DFT results

Cu2CoAl (space group P-3m1) / PET-OMat-S (machine-learned potential) / volume: 12.4 Å³ per atom
Ni4SiGe (space group P-6m2), on the lattice of Pd4SiGe / DFT-PBE / density of states within about 0.2 eV of the Fermi level: 0.800 states/eV per atom
Cs2Sn2Cl3Br3 (space group P4mm) / DFT-r2SCAN / mean electron effective mass: 0.17 electron masses
Ga2Al2P3As (space group Amm2), +5.4% shear strain between [001] and [010] / HSE06@PBE / computed smallest direct gap: 1.931 eV
Hg6TeS2Se3 (space group C2) / Stillinger-Weber (force field) / bulk modulus: 55 GPa
ScLuTa2O8 (space group P2) / DFT-PBE / shortest distance from O to its first shell of neighbours: 1.904 Å / longest distance from O to its first shell of neighbours: 2.299 Å
beta-quartz GeO2 (space group P6222) / GLLB-SC / computed smallest direct gap: 6.106 eV [observed: GeO2 (rutile, P42/mnm): band gap = 4.68 eV]
Cd3Se2Te (space group Cmc21), -1.2% uniaxial strain along [100] / DFT-PBEsol / energy relative to the unstrained cell: 0.564 meV/atom / uniaxial stress, positive in tension: -0.503 GPa
GeSb2S4 (space group I-4m2), on the lattice of GeSb2Se4 / DFT-r2SCAN / mean distance to the nearest neighbour: 2.767 Å / mean distance from the S site to its first shell of neighbours: 2.829 Å
Sc2O2Se (space group I-4m2) / DFT (LDA) / hole mass (harmonic mean over directions): 1.319 m_e / shear modulus (Hill average): 29.20 GPa / Young's modulus (Hill average): 81.60 GPa / elastic constant C11: 172.8 GPa / elastic constant C12: 150.7 GPa
hcp Pb (space group P63/mmc) / WC / density of states within about 0.2 eV of the Fermi level: 0.524 states/eV per atom / mean Fermi velocity: 11.96 10⁵ m/s
TaPtSe4 (space group P2/m) / PBE+D3(BJ) / lattice constant a: 5.747 Å / lattice constant b: 3.628 Å / lattice constant c: 6.252 Å / density: 8.813 g/cm³ / mean distance to the nearest neighbour: 2.556 Å / β of the conventional cell: 90.49 °
Al5NP4 (space group Imm2) / DFT-PBE / bulk modulus: 92 GPa
Ti2TaVGe2Si6 (space group C2) / PET-OMat-S (machine-learned potential) / volume: 14.4 Å³ per atom
Zn2PH (space group P-6m2), at 4 GPa / DFT-r2SCAN (remark: doubtful: the average over energy may be far from the value at the Fermi level itself, and can even change the other way) / density of states within about 0.2 eV of the Fermi level: 0.032 states/eV per atom
CdSnO3 (space group C2/m), +2.4% biaxial strain in the (100) plane / DFT-PBEsol / mean electron effective mass: 0.21 electron masses
GaIn2As2Sb (space group P3m1) / DFT-r2SCAN / computed band gap: 0.00 eV
ZrGeSi2O8 (space group P2/m), +1% biaxial strain in the (100) plane / DFT-PBE / computed smallest direct gap: 1.524 eV
MoAl2 (space group Fm-3m) / SevenNet-l3i5 (machine-learned potential) / volume: 19.2 Å³ per atom
Ag3CuIn2Sn2 (space group Pm), +0.8% biaxial strain in the (100) plane / DFT-PBE (remark: doubtful) / energy relative to the unstrained cell: 0.506 meV/atom
Cu (space group Fm-3m), +3% uniaxial strain along [111] / DFT-r2SCAN / computed band gap: 0.00 eV [observed: unstrained Cu (Fm-3m): band gap = 0 eV (a metal, no gap)]
ScGa2N3 (space group P3m1), on the lattice of ScIn2N3 / DFT-r2SCAN / computed smallest direct gap: 1.334 eV
SnGeSi2O8 (space group P1), +1.5% biaxial strain in the (001) plane / DFT-r2SCAN / energy relative to the unstrained cell: 1.622 meV/atom / mean in-plane stress, positive in tension: 1.347 GPa
Sc2SeTe2, free-standing 2D crystal / DFT-PBEsol / mean in-plane Young's modulus of the sheet: 71.63 N/m
TiCrCo2Sb2 (space group R3m), +1% uniaxial strain along [11-20] / SevenNet-0 (machine-learned potential) / volume: 17.1 Å³ per atom
KNi2Se2 (space group I4/mmm), -1% biaxial strain in the (001) plane / AM05 / volume: 19.4 Å³ per atom [observed: unstrained KNi2Se2 (I4/mmm): volume = 20.49 Å³/atom (diffraction)]
InAuO (space group Cmme), at 3 GPa / DFT-r2SCAN / lattice constant a: 6.091 Å / lattice constant b: 8.529 Å / lattice constant c: 4.406 Å / density: 9.511 g/cm³ / mean distance to the nearest neighbour: 2.116 Å / shortest distance from In to its first shell of neighbours: 2.303 Å
InGaO3 (space group R3c), -1.5% biaxial strain in the (0001) plane / DFT-PBEsol / volume: 10.9 Å³ per atom [observed: unstrained InGaO3 (P63/mmc): volume = 11.42 Å³/atom (diffraction)]
Ga4TeSe2S (space group P3m1), -1.5% biaxial strain in the (0001) plane / PBE+D3(BJ) / strain normal to the (0001) plane: 1.017 %
TaMo3S8 (space group P-6m2) / PBE+D3(BJ) / formation energy: -1.05 eV per atom
Sr2Zr2P3Cl3 (space group Amm2) / SCAN (remark: doubtful) / density of states within about 0.2 eV of the Fermi level: 0.064 states/eV per atom
Mg2SSe (space group P63mc) / DFT-PBEsol / formation energy: -1.31 eV per atom